Calculated properties

r²SCAN gives Co2NiCu3Sn6 (space group R-3) (at 4 GPa) a cell volume per atom of 17.0 Å³/atom.
PET-MAD-S 1.6 (machine-learned potential) gives orthorhombic Ga2BAs3 (space group Imm2) a cell volume per atom of 19.3 Å³/atom.
PBEsol predicts that HfSn2PtS8 (space group C2/m) (-1.5% biaxial strain in the (100) plane) has a cell volume per atom of 21.8 Å³/atom.
PBEsol gives Ba7CaCd2 (space group P1) a cell volume per atom of 46.8 Å³/atom.
r²SCAN predicts that hexagonal WZrSi (space group P-62m) has a cell volume per atom of 16.7 Å³/atom.
PBEsol predicts that hexagonal Pd5Ba (space group P6/mmm) has a cell volume per atom of 18.7 Å³/atom.
PET-MAD-S 1.6+D3(BJ) (machine-learned potential) predicts that cubic Li4HF3 (space group Pm-3m) has a cell volume per atom of 7.8 Å³/atom.
r2SCAN+rVV10 gives cubic In2CaO4 (space group Fd-3m) ((001) biaxial strain, ε = -2.4%) a cell volume per atom of 13.9 Å³/atom.
HSE06 gives orthorhombic Pd3Ta (space group Pmmn) a cell volume per atom of 15.1 Å³/atom. Measurements on Pd3Ta (I4/mmm) find a volume of 15.01 Å³/atom (diffraction).
HSE06 gives Zr3Nb3N4 (space group R32) a cell volume per atom of 13.1 Å³/atom.
PET-OMat-S (machine-learned potential) predicts that Sc3AlN4 (space group I4/mmm) (at 10 GPa) has a cell volume per atom of 10.4 Å³/atom.
r²SCAN gives orthorhombic ZnPd2Pt2 (space group Immm) a cell volume per atom of 14.8 Å³/atom.
vdW-DF3-opt2 predicts that rhombohedral BiSr2SbO6 (space group R-3) has a cell volume per atom of 15.0 Å³/atom.
HISS predicts that orthorhombic SnSc (space group Cmcm) has a cell volume per atom of 23.5 Å³/atom.
PBEsol predicts that O3-type CoNaO2 has a cell volume per atom of 9.3 Å³/atom.
HSE06 gives chalcopyrite MgGeAs2 a cell volume per atom of 24.7 Å³/atom.
r2SCAN+rVV10 predicts that orthorhombic AgRb2Br3Cl (space group Amm2) has a cell volume per atom of 35.0 Å³/atom.
rVV10 predicts that orthorhombic Sb2Se3 (space group Pnma) (-2% biaxial strain in the (010) plane) has a cell volume per atom of 28.1 Å³/atom. When unstrained Sb2Se3 (Pnma) is measured, the volume is 26.92 Å³/atom (diffraction).
r2SCAN+D4 gives monoclinic SiSe2 (space group P21/c) a cell volume per atom of 26.8 Å³/atom. As measured, SiSe2 (Ibam) has a volume of 28.25 Å³/atom (diffraction).
r²SCAN gives hexagonal Nb2TaN3 (space group P63mc) a cell volume per atom of 13.1 Å³/atom.
EAM (force field) predicts that ZrTiPd (space group P4/nmm) (remark: doubtful: it relaxed to a cell whose proportions differ from the given one's by over 8%) has a cell volume per atom of 19.0 Å³/atom.
PBEsol predicts that tetragonal PdZr2P3 (space group P-4m2) has a cell volume per atom of 16.8 Å³/atom.
PET-OMat-S (machine-learned potential) predicts that CuAu-ordered GaAlAs2 (space group P-4m2) (-0.75% biaxial strain in the (100) plane) has a cell volume per atom of 23.4 Å³/atom.
r2SCAN+D3(BJ) gives orthorhombic Pd3Na2Se4 (space group Fmmm) a cell volume per atom of 22.1 Å³/atom.